DFT results

DFT (PBEsol) predicts that tetragonal In2GaAs3 [#119] has an average volume per atom of 26 Å^3/atom.
DFT (PBE) predicts that trigonal Zr2TiC3 [#164] has an average volume per atom of 12 Å^3/atom.
DFT (PBEsol) gives Ge (-1.5% (001) biaxial strain) an average volume per atom of 22 Å^3/atom. In the lab, unstrained Ge (Fd-3m) shows a volume of 22.64 Å³/atom (298 K, diffraction).
DFT (PBEsol) predicts that hexagonal WC [#187] (uniaxial [0001] strain of +2.4%) has an average volume per atom of 10 Å^3/atom. Experiment gives unstrained WC (P-6m2) a volume of 10.38 Å³/atom (diffraction).
DFT (PBE) predicts that L11 PtCu [#166] (+2% (0001) biaxial strain) has an average volume per atom of 14 Å^3/atom.
DFT (PBEsol) gives NbSiAs [P4/nmm] an average volume per atom of 16 Å^3/atom. Experimentally, it has a volume of 16.04 Å³/atom (diffraction).
MACE-MPA-0+D3(BJ) (machine-learned potential) gives vacancy-ordered double perovskite Rb2SnBr6 an average volume per atom of 34 Å^3/atom.
WC gives AlB2-type MgB2 (at 5 gigapascals) an average volume per atom of 9 Å^3/atom. As measured, MgB2 (P6/mmm) at ambient pressure has a volume of 9.68 Å³/atom (diffraction).
BKS (force field) predicts that quartz (SiO2) [#152] (+2.4% (0001) biaxial strain) has an average volume per atom of 13 Å^3/atom. Experimentally, unstrained SiO2 (P3121) has a volume of 12.62 Å³/atom (diffraction).
PET-MAD-S 1.6+D3(BJ) (machine-learned potential) gives wurtzite InN [P63mc] (+1.5% biaxial strain in the (0001) plane) an average volume per atom of 16 Å^3/atom. In the lab, unstrained InN (P63mc) shows a volume of 15.39 Å³/atom (diffraction).
DFT (r2SCAN) predicts that alpha-Ti [#194] (-0.8% (0001) biaxial strain) has an average volume per atom of 17 Å^3/atom. Experiment gives unstrained Ti (P63/mmc) a volume of 17.66 Å³/atom (diffraction).
DFT (PBEsol) gives BeZnSeTe [R3m] (+1% uniaxial strain along [0001]) an average volume per atom of 22 Å^3/atom.
DFT (PBE) predicts that cubic Mg4AgAu3 [#229] has an average volume per atom of 18 Å^3/atom.
DFT (PBEsol) predicts that trigonal WAlN2 [#156] has an average volume per atom of 11 Å^3/atom.
DFT (PBEsol) predicts that hcp Cd (at 3 gigapascals) has an average volume per atom of 20 Å^3/atom. In the lab, Cd (P63/mmc) at ambient pressure shows a volume of 21.59 Å³/atom (diffraction).
DFT (r2SCAN) gives trigonal KTiS2 [#164] an average volume per atom of 21 Å^3/atom.